In experiments on CdTiO3 (Pnma), the band gap is 2.8 eV (powder, diffuse reflectance). Calculations on CdTiO3 in Pnma with GW (G₀W₀@HSE06) yield a theoretical band gap of 3.83 eV.
Calculations on C22H14N2O2S in C2/c, No. 15 (+1.6% equibiaxial strain in (100)) with r²SCAN+D3(BJ) yield a theoretical band gap of 1.82 eV.